DFT results

CuAu-ordered InCuS2 | r2SCAN0 | calculated direct band gap: 2.118 eV | median optical transition energy E_med: 7.088 eV; vs expt.: InCuS2 (chalcopyrite, I-42d): band gap = 1.53 eV (single crystal, 300 K, spectroscopic ellipsometry)
InTe (Pm-3m), under 6 GPa | SCAN | DOS near E_F (about ±0.2 eV): 0.576 states/eV per atom | mean Fermi velocity ⟨v_F⟩: 8.672 10⁵ m/s
ordered YTe0.5S0.5 (R3m) | HSE03 | calculated band-gap energy: 0.00 eV
Ag7Cu2Co5 (P4/mmm) | DFT-LDA | magnetic moment: 0.60 Bohr magnetons per atom
BiNiRhSrSb (P4/nmm) | DFT-LDA (remark: doubtful: it includes the strain energy of another functional's geometry) | ΔE_f: -0.54 eV per atom
CrCu5As (P4/mmm) | GGA-PBEsol (remark: not the ground state) | ΔE_f: 0.25 eV per atom
GaPd6Ba2As (R-3m), uniaxial [0001] strain of -0.5% | GGA-PBEsol | energy difference ΔE with respect to the unstrained lattice: 0.117 meV atom⁻¹ | axial stress under uniaxial loading (tensile positive): -0.334 GPa
PtF2 (P4_2/mnm) | DFT-LDA (remark: doubtful: a missing or small moment may come from starting with too little spin, or none) | volume: 13.2 Å^3/atom
ordered In0.4Al0.6As0.2P0.8 (R3m), biaxial ε_∥ = +1.6%, (0001) plane | HSE | calculated direct band gap: 1.853 eV | hole conductivity effective mass (directional harmonic mean): 0.285 m_0 | energy difference ΔE with respect to the unstrained lattice: 5.986 meV atom⁻¹ | ⟨σ_∥⟩ (tension positive): 2.554 GPa
Mg2N (R-3m) | optB88-vdW (remark: doubtful: it includes the strain energy of another functional's geometry) | ΔE_f: -0.69 eV per atom
IrCo2Cu2Al5 (C2/m) | GGA-PBEsol | ΔE_f: -0.43 eV per atom
BiBaSbB2O7 (R3) | GGA-PBEsol | conduction-band effective mass: 0.60 m_0
Mo2NbSi3C6 (P3m1) | OFR2 (remark: doubtful: it includes the strain energy of another functional's geometry) | ΔE_f: 0.04 eV per atom
LaYO3 (P-6m2), -0.8% biaxial strain in the (0001) plane | HSE | conduction-band effective mass: 0.52 m_0
Li2HgSiS3Se (Cm), Cm order with 50% unlike pairs | GGA-PBEsol | volume: 21.4 Å^3/atom
C8H6Se2 (P2_1/c) | TM | calculated band-gap energy: 2.37 eV
CoFe3Gd4Si4 (I-42m) | GGA-PBEsol | calculated band-gap energy: 0.00 eV
ordered Mg0.4Zn0.6S0.4Te0.6 (R3m), uniaxial [1-100] strain of -1% | r²SCAN | hole conductivity effective mass (directional harmonic mean): 0.330 m_0 | energy difference ΔE with respect to the unstrained lattice: 0.547 meV atom⁻¹ | axial stress under uniaxial loading (tensile positive): -0.625 GPa
ordered SrSe0.25Te0.75 (Cmmm), uniaxial [100] strain of +2.4% | GGA-PBEsol | hole conductivity effective mass (directional harmonic mean): 0.352 m_0 | energy difference ΔE with respect to the unstrained lattice: 2.923 meV atom⁻¹ | axial stress under uniaxial loading (tensile positive): 1.153 GPa
VAsO5 (P4/nmm), cell parameters taken from VPO5 | HSE06+D3 | optical absorption threshold at 10 per micron: 4.696 eV | reflectivity at 589 nm: 11.28 % | RI at 589 nm: 2.011 | k at 589 nm: 0.000 | RI at 193 nm: 1.986 | k at 193 nm: 0.334
Cu5Ge (R32) | r²SCAN | bulk modulus: 151 GPa
InZnF6 (R-3), uniaxial [0001] strain of +1.2% | PET-OMAD-S (machine-learned potential) | volume: 13.7 Å^3/atom
Ga2Os (Fddd) | SOGGA11-X | calculated band-gap energy: 2.86 eV
TaSrB4 (P6/mmm) | SOGGA | volume: 10.8 Å^3/atom
Pb3ZnSe2Te2 (Pmm2) | r²SCAN | bulk modulus: 33 GPa
Sr2Ir (C2/m) | GGA-PBEsol | bulk modulus: 32 GPa
ordered Pt3Al0.5In0.5 (P4/mmm), P4/mmm atomic arrangement with 33% mixed pairs | HSE (remark: doubtful: it includes the strain energy of another functional's geometry) | ΔE relative to the Fm-3m configuration: -24.35 meV atom⁻¹
V3Hf4Ga (Pmmm) | r²SCAN (remark: doubtful) | orbital magnetic moment of the most magnetic element: -0.122 μ_B
Bi2MgO4 (C2/m), under 6 GPa | HSE | conduction-band effective mass: 0.69 m_0
Ge7S2SeTe4 (R3m), biaxial ε_∥ = -0.8%, (0001) plane | GGA-PBEsol | energy difference ΔE with respect to the unstrained lattice: 1.082 meV atom⁻¹ | ⟨σ_∥⟩ (tension positive): -0.876 GPa
Co3Cu4 (R3m) | r²SCAN | ΔE_f: 0.07 eV per atom
ordered Cd0.5Hg1.5PbSiP4 (C2) | PET-OMAD-S (machine-learned potential) (remark: without LO-TO splitting) | maximum zone-center phonon frequency (no LO-TO splitting): 483 1/cm